Simulation summary

| compound | symmetry | case | functional | remark | result | experimental value |
|---|---|---|---|---|---|---|
| Pt$_3$HfS$_8$ | P$\bar{3}$m1, no. 164 | (0001)-plane biaxial strain: +3% | r²SCAN+D3(BJ) | - | strain component in the direction normal to (0001) -4.040 % | - |
| InMn$_2$Hf$_3$ | Cmmm, no. 65 | - | DFT (PBEsol) | - | frequency of the lowest Γ-point optical mode (negative values denote imaginary frequencies) 51.08 cm^-1 | - |
| Pd$_2$KP$_2$ | I4/mmm, no. 139 | - | r²SCAN+SOC | - | formation energy from the elements -0.5 eV/atom | - |
| NiTa | P4/nmm, no. 129 | - | DFT (r2SCAN) | - | unit-cell parameter a 3.139 Å; lattice parameter c 5.785 Å; calculated density 13.96 g/cm³; nearest-neighbor distance averaged over all atoms 2.571 Å | - |
| Mg3Hg2O5 | I4/mmm | - | DFT (PBEsol) | - | volume 12 A^3/atom | - |
| Gd$_6$TeO$_{12}$ | R$\bar{3}$, no. 148 | - | hybrid DFT (HSE06) | - | Debye temperature from elastic constants 412.0 K | - |
| VNb | P4/nmm | - | hybrid DFT (HSE06) | - | volume 15 A^3/atom | - |
| RuTa$_5$ | C2/m, no. 12 | uniaxially strained by +3% along [010], zero transverse strain | hybrid DFT (HSE06) | - | density of states N(E) averaged over approximately E$_F$ ± 0.2 eV 0.550 states/eV per atom; strain-induced change in total energy 16.07 meV/atom; tension-positive uniaxial stress 9.532 GPa | - |
| NbWB2 | Amm2 | - | DFT (PBEsol) | - | electron-phonon resistivity at 300 K 13 μΩ·cm | - |
| CdSiN$_2$ | I$\bar{4}$2d, no. 122 | at 2 GPa | hybrid DFT (HSE06) | - | volume 12 A^3/atom | - |
| VCu$_3$S$_3$Se | R3m, no. 160 | [11$\bar{2}$0] axis strained uniaxially by +0.75% | hybrid DFT (HSE06) | - | computed VBM–CBM gap 1.9 eV | - |
| InAuI$_4$ | I$\bar{4}$, no. 82 | - | DFT (PBEsol) | - | C$_{13}$ 7.18 GPa; C$_{33}$ 16.00 GPa; C$_{44}$ 7.91 GPa; VRH Poisson's ratio 0.236; aggregate compressional wave velocity V$_P$ 1.619 km/s; polycrystalline transverse sound velocity 0.952 km/s | - |
| LaPtSn2Si | I4mm | - | DFT (PBEsol) | without LO-TO splitting | maximum zone-center phonon frequency (no LO-TO splitting) 380 cm^-1 | - |
| TiIr7 | Fm-3m | -1% biaxial strain in the (001) plane | DFT (r2SCAN) | - | calculated density 20.58 g/cm³; nearest-neighbor distance averaged over all atoms 2.693 Å; shortest center-to-vertex distance in the Ir coordination polyhedron 2.693 Å; first-shell Ir bond distance (max.) 2.717 Å; strain component in the direction normal to (001) 0.808 % | - |
| Li2MnSnSe4 | I-4, #82 | biaxial ε∥ = -3%, (001) plane | DFT (PBEsol) | - | volume 24 A^3/atom | - |
| AlInBeSe$_3$S | P1, no. 1 | - | hybrid DFT (HSE06) | - | volume 23 A^3/atom | - |
| calcium metavanadate | C2/m, no. 12 | [001] axis strained uniaxially by +1% | DFT (r2SCAN) | doubtful: two programs disagree under PBEsol | unit-cell parameter a 10.08 Å | CaV2O6 (C2/m): a = 10.063, b = 3.674, c = 7.04 Å (powder, synchrotron X-ray diffraction, on the paper's own axes) |
| NbTaC$_2$ | Pmmn, no. 59 | - | rSCAN | - | density of states N(E) averaged over approximately E$_F$ ± 0.2 eV 0.316 states/eV per atom | - |
| VWSe$_3$Te | P3m1, no. 156 | - | rVV10 | - | computed VBM–CBM gap 0.0 eV | - |
| ZnScY$_2$ | P4mm, no. 99 | - | OFR2 | - | volume 25 A^3/atom | - |
| Ge2Si2C | R3m | +2.4% biaxial strain in the (0001) plane | optB88-vdW | - | density of states N(E) averaged over approximately E$_F$ ± 0.2 eV 0.097 states/eV per atom | - |
| TaLuC$_2$ | R$\bar{3}$m, no. 166 | - | DFT-LDA | - | formation energy from the elements -0.7 eV/atom | - |
| AlCu$_2$BSe$_4$ | I$\bar{4}$, no. 82 | [001] axis strained uniaxially by +1.5% | DFT (PBEsol) | - | frequency of the lowest Γ-point optical mode (negative values denote imaginary frequencies) 67.48 cm^-1 | - |
| TlMgSb | P4/nmm, no. 129 | - | DFT (PBEsol) | - | volume 28 A^3/atom | - |